Na3AsS4 (sodium tetrathioarsenate) [I-43m, cubic], (001) face, film 17.5 angstroms in thickness by PET-MAD-S 1.6 (machine-learned potential) => surface energy 0.31 J/m2
As1 Te1 Ti1 [Immm, orthorhombic] by PET-OMAD-S (machine-learned potential) => volume 19.7 Å³/atom; vs experiment: volume = 20.00 Å³/atom (153 K, diffraction)